## cubic Cu6MnTaSe8 [F-43m]
HSE06 results
calculated energy band gap: 0.55 eV

## AgCdSeF [Pmma]
r2SCAN results
calculated energy band gap: 0.00 eV

## tetragonal Ta9VO25 [I-4]
an optimally tuned hybrid with spin-orbit coupling results
calculated energy band gap: 4.63 eV

## Zn2ScSbO6 [R3]
HSE06 results
calculated energy band gap: 4.56 eV

## Mg2InAsN4 [Pmn21]
HSE06 results
calculated energy band gap: 3.03 eV

## CaPo [Fm-3m]
r2SCAN results
calculated energy band gap: 1.80 eV

## orthorhombic Cu2MgIn2S5 [C2221]
HSE06 results
calculated energy band gap: 1.57 eV

## Cu2MgSiTeSe3 [Cm]
DD-RSH-CAM with spin-orbit coupling results
calculated energy band gap: 2.18 eV

## zircon lutetium orthovanadate
G0W0 with spin-orbit coupling results
calculated energy band gap: 5.15 eV
lab value: band gap 3.87 eV (luminescence excitation spectra)

## Sn(PO4)(OH) [P-1]
r²SCANh results
calculated energy band gap: 5.16 eV

## trigonal Mn4Nb2O9 [P-3c1]
HSE06 results
calculated energy band gap: 3.41 eV

## CuIn5S8 [F-43m]
HSE06 results
calculated energy band gap: 1.15 eV
lab value: CuIn5S8 (alloy, Fd-3m): band gap 1.28 eV (300 K, photoresponse edge of a surface barrier)

## orthorhombic TaVO5 [Pnma]
HSE06 results
calculated energy band gap: 3.55 eV

## rhombohedral yttrium oxyfluoride [R-3m]
DD-RSH-CAM with spin-orbit coupling results
calculated energy band gap: 8.53 eV
lab value: band gap 7.2 eV (powder)

## cubic Ti4Zn2O [Fd-3m]
r2SCAN results
calculated energy band gap: 0.00 eV

## monoclinic Li11TiBi5 [Cm]
HSE06 results
calculated energy band gap: 0.50 eV